compound; symmetry; case; experiment; theory; remark; highest Γ-point phonon frequency [cm^-1]
PbZnAg2Se4; I-4, No. 82; at the lattice parameters of Ag2ZnPbS4; -; r2SCAN; without LO-TO splitting; 259
GaAl3As2BiSb; Cm, No. 8; -; -; PBEsol; without LO-TO splitting; 346
V4NbMo; F-43m, No. 216; -; -; PBEsol; without LO-TO splitting; 411
Cu2SrTe2; I4/mmm, No. 139; -; -; PBEsol; without LO-TO splitting; 145
InHf2N; P63/mmc, No. 194; (11-20)-plane biaxial strain: +2%; -; HSE06; without LO-TO splitting; 541
BiTi2NaO6; R3, No. 146; -; -; PBEsol; without LO-TO splitting; 799
Rb2HgGeSe4; I-42m; -0.5% biaxial strain in the (100) plane; -; PBEsol; without LO-TO splitting; 264
Mo2VS5Se; P3m1, No. 156; at the lattice parameters of WMo2S5Se; -; r2SCAN+D3(BJ); without LO-TO splitting; 469
CuHfSc2; P4/mmm, No. 123; -; -; BEEF-vdW; without LO-TO splitting; 181
RuSn2; I4/mcm; -; -; PET-OMat-S (machine-learned potential); without LO-TO splitting; 216
trigonal barium disilicide; -; at 0.5 gigapascals; BaSi2 (orthorhombic, Pnma): highest zone-centre phonon 486 cm⁻¹ (film, Raman microscopy); PET-OMAD-S (machine-learned potential); without LO-TO splitting; 418
TlAgGeBr6; P312, No. 149; -; -; HSE06; without LO-TO splitting; 211
Cd2Rb2F4BrCl; I4mm, No. 107; at 0.5 gigapascals; -; r2SCAN; without LO-TO splitting; 431
Ga6P2AsSb3; P3m1, No. 156; +3.6% strain applied along the [0001] axis; -; GAM; without LO-TO splitting; 319
Cu6AuSi; P-6m2, No. 187; -; -; PBEsol; without LO-TO splitting; 253
Pt2PdAs2; R-3m, No. 166; -; -; PET-OMat-S (machine-learned potential); without LO-TO splitting; 198
Al3PdTi2; R-3m, No. 166; -; -; EAM (force field); "doubtful: it relaxed to a cell whose proportions differ from the given one's by over 8%; without LO-TO splitting"; 425
Pd2Pt; P-3m1, No. 164; -; -; HSE06; without LO-TO splitting; 196
B3N2As; I-4m2, No. 119; -; -; PBEsol; without LO-TO splitting; 991
VTlCs2Se4; I-42m, No. 121; -2.25% strain applied along the [110] axis; -; MACE-MPA-0+D3(BJ) (machine-learned potential); without LO-TO splitting; 362
TiZrCa2O6; C2/m, No. 12; at the lattice parameters of Sr2ZrTiO6; -; r2SCAN+D3(BJ)-ATM; without LO-TO splitting; 755
Ta6C3N; R3, No. 146; -; -; MACE-MPA-0 (machine-learned potential); without LO-TO splitting; 685
triclinic magnesium pyrovanadate; -; (010)-plane biaxial strain: -1%; -; r2SCAN; without LO-TO splitting; 1047
GaLi3; Fm-3m, No. 225; (110)-plane biaxial strain: -1.2%; -; r2SCAN; without LO-TO splitting; 404